DFT results

rhombohedral ScFeO3 (space group #148) was studied in SevenNet-0 (machine-learned potential), where its volume equals 11 Å³ per atom.

rhombohedral ordered Ge0.25Si0.75 (space group #160) (biaxially strained by -1.5% in the (0001) plane) was studied in GFN1-xTB (tight binding), where its volume equals 22 Å³ per atom.

tetragonal Sn3MgO4 (space group #99) was studied in PBE+D3(BJ), where its volume equals 17 Å³ per atom.

rhombohedral TiHf3C3N (space group #160) (biaxially strained by +2% in the (0001) plane) was studied in SevenNet-0 (machine-learned potential), where its volume equals 12 Å³ per atom.

Within PET-OMAD-S (machine-learned potential), cubic LiIn5Se8 (space group #216) is found to have a volume of 26 Å³ per atom.

rhombohedral H2TiWO6 (space group #146) was studied in DFT (PBEsol), where its volume equals 8 Å³ per atom.

orthorhombic TaNbW2Se8 (space group #25) (biaxially strained by -3.6% in the (010) plane) was studied in GFN1-xTB (tight binding), where its volume equals 17 Å³ per atom.

monoclinic PtNi3Si4 (space group #6) (biaxially strained by +1.5% in the (001) plane) was studied in GFN1-xTB (tight binding) (remark: doubtful: it relaxed to a cell whose proportions differ from the given one's by over 8%), where its volume equals 15 Å³ per atom.

As measured, TiCo3 (Pm-3m) has a volume of 11.80 Å³/atom (diffraction). Within WC, L12 TiCo3 (space group Pm-3m) (remark: doubtful) is found to have a volume of 11 Å³ per atom.

Within WC, tetragonal ordered Hf0.5Zr0.5S2 (space group #115) is found to have a volume of 20 Å³ per atom.

BaSr2Ti3O9 (space group P-3m1) (+2% biaxial strain in the (11-20) plane) was studied in SevenNet-0 (machine-learned potential), where its volume equals 13 Å³ per atom.

GeSb (space group Fm-3m) was studied in DFT (r2SCAN), where its volume equals 24 Å³ per atom.

Within PET-OMat-S (machine-learned potential), rhombohedral CaCo4O8 (space group #166) (uniaxial strain ∥ [0001]: -1%) is found to have a volume of 12 Å³ per atom.

Within optB86b-vdW, hexagonal CoMn (space group #187) is found to have a volume of 10 Å³ per atom.

Within PBE+U, Li2EuSiO4 (space group P3121) is found to have a volume of 12 Å³ per atom.

Within PET-OMat-S (machine-learned potential), KMgP (space group P4/nmm) is found to have a volume of 25 Å³ per atom.

Al2PAs (space group R3m) (-2.4% biaxial strain in the (0001) plane) was studied in GFN1-xTB (tight binding), where its volume equals 21 Å³ per atom.

wurtzite aluminum monophosphide (space group #186) was studied in DFT (PBEsol), where its volume equals 20 Å³ per atom.

trigonal Fe2Ni3 (space group #164) was studied in PET-OMat-S (machine-learned potential), where its volume equals 11 Å³ per atom.

In experiments on Na (Im-3m), the volume is 37.98 Å³/atom (78 K, diffraction). bcc elemental sodium was studied in PET-OMAD-S (machine-learned potential), where its volume equals 36 Å³ per atom.

rhombohedral CePbIn2O6 (space group #155) was studied in SevenNet-0 (machine-learned potential), where its volume equals 14 Å³ per atom.

Within DFT-LDA, trigonal Cd2Mg2S3Te (space group #156) is found to have a volume of 25 Å³ per atom.

trigonal MoSSe (space group #156) was studied in GFN1-xTB (tight binding) (remark: doubtful: it relaxed to a cell whose proportions differ from the given one's by over 8%), where its volume equals 19 Å³ per atom.

Within DFT (PBEsol), Sr2HfTiO6 (space group P4/mcc) is found to have a volume of 13 Å³ per atom.

monoclinic ordered GaSb0.75As0.25 (space group #8) (biaxially strained by +1% in the (001) plane) was studied in MACE-MPA-0 (machine-learned potential), where its volume equals 29 Å³ per atom.

HfWO4 (space group Pc) was studied in DFT-LDA, where its volume equals 11 Å³ per atom.

Within DFT (PBEsol), tetragonal LaYSc2O6 (space group #123) is found to have a volume of 13 Å³ per atom.

Within rev-vdW-DF2, monoclinic Sn3CdO4 (space group #8) is found to have a volume of 17 Å³ per atom.

orthorhombic ordered In0.25Ga0.75N (space group #38) was studied in SevenNet-0 (machine-learned potential), where its volume equals 13 Å³ per atom.

Within DFT (r2SCAN), orthorhombic ordered Hf0.5Ti0.5O2 (space group #47) (uniaxial strain ∥ [100]: -3.6%) is found to have a volume of 11 Å³ per atom.

orthorhombic ordered Zr0.5Hf0.5N (space group #59) was studied in PET-OMat-S (machine-learned potential), where its volume equals 12 Å³ per atom.

6H-germanium carbide (space group #186) (relaxed from P63mc polymorph 2) was studied in GFN1-xTB (tight binding), where its volume equals 12 Å³ per atom.